First-principles data

PBEsol gives MgZnO2 [No. 156] a static ε_r of 7.6. PBE+D3(BJ) gives t-tellurium (biaxial ε_∥ = +2%, (0001) plane) a strain-induced change in total energy of 3.290 meV/atom and a mean in-plane normal stress in the tension-positive convention of 0.794 GPa. PW91 gives LaScSi2O7 [No. 5] an electron band mass of 2.30 mₑ. HSE06@PBE gives potassium bismuth disulfide [No. 166] a computed electronic band gap of 2.09 eV. In experiments on it, the band gap is 1.55 eV (powder, diffuse reflectance). PBE predicts that CdHg5Te6 [No. 5] (biaxial ε_∥ = +1%, (001) plane) has a largest Cd–ligand distance in the first coordination shell of 3.000 Å and a lattice strain perpendicular to the (001) planes of -0.439 %. PBEsol predicts that TiSn3S8 [No. 166] (using the ZrSn3S8 cell parameters) has a mean nearest-neighbor separation of 2.511 Å and a mean bond length between the Ti site and its 6 nearest neighbours of 2.472 Å. PBE predicts that NdCo4Si2 [No. 136] (remark: 4f levels left out) has a computed gap between occupied and unoccupied bands at the sampled k-points (may overestimate the band gap, reported as 0 below 0.1 eV) of 0.00 eV. PBE+D3(BJ) predicts that InGa3As4 [No. 8] (biaxial ε_∥ = +0.8%, (100) plane) has a strain-induced change in total energy of 1.372 meV/atom and a mean in-plane normal stress in the tension-positive convention of 1.104 GPa. PBE+D3(BJ) predicts that Ga3B3N5As [No. 8] has a computed electronic band gap of 0.66 eV. HSE06@PBE predicts that BaSrO2 [R-3m] (+1.5% shear strain between [0001] and [11-20]) has a computed lowest direct band-gap energy E_dir of 3.974 eV. PBE gives Ga3AlN4 [P3m1] (-2.25% uniaxial strain along [0001]) a lowest zone-center optical phonon frequency (negative if imaginary) of 110.1 1/cm, a mean high-frequency relative permittivity of 5.473, a long-wavelength index of refraction (isotropic average) of 2.340 and a signed birefringence (n_ε − n_ω) of 0.013. PBE predicts that RuCo5 [No. 164] (biaxial ε_∥ = -1.2%, (0001) plane) has a lattice constant a of 2.536 Å, a c lattice constant of 24.36 Å, a volumetric mass density of 9.684 g/cm3, a mean nearest-neighbor separation of 2.479 Å, a shortest center-to-vertex distance in the Ru coordination polyhedron of 2.536 Å and a largest Ru–ligand distance in the first coordination shell of 2.653 Å.